Computed values

formula, symmetry, case, method, remark, mean atomic volume [Å³ per atom], lab value
thortveitite-type Y2Si2O7, -, uniaxial strain ε = +1% along [001], r2SCAN, -, 13.1, "unstrained Y2Si2O7 (C2/m): volume = 12.92 Å³/atom (280 K, diffraction)"
MoSi4C5, No. 156, -, PBEsol, -, 10.8, -
NaAuO, No. 67, -, PBEsol, -, 18.4, -
MoNbTi2O8, No. 12, ε_biax = -2% in the (010) plane, SevenNet-0 (machine-learned potential), -, 11.4, -
h-BN, -, -, r2SCAN+rVV10, -, 8.8, volume = 9.04 Å³/atom (diffraction)
alpha-ZrSi, No. 62, ε_biax = -1.6% in the (001) plane, PET-MAD-S 1.6 (machine-learned potential), -, 17.3, unstrained ZrSi (Pnma): volume = 17.41 Å³/atom (diffraction)
CaYb, No. 59, uniaxial strain ε = -0.75% along [100], PET-OMat-S (machine-learned potential), doubtful: it relaxed to a cell whose proportions differ from the given one's by over 8%, 34.9, -
GeC, No. 156, ε_biax = -1.5% in the (0001) plane, r2SCAN, -, 11.6, -
LiH, P63/mmc, -, PBEsol, -, 9.2, LiH (Fm-3m): volume = 8.45 Å³/atom (diffraction)
Mg6ZnS7, No. 166, -, PBE, -, 17.7, -
SnSiO4, P21, -, r2SCAN, -, 17.4, -
Co3NiC2, No. 6, ε_biax = +2.4% in the (001) plane, SevenNet-0 (machine-learned potential), -, 9.4, -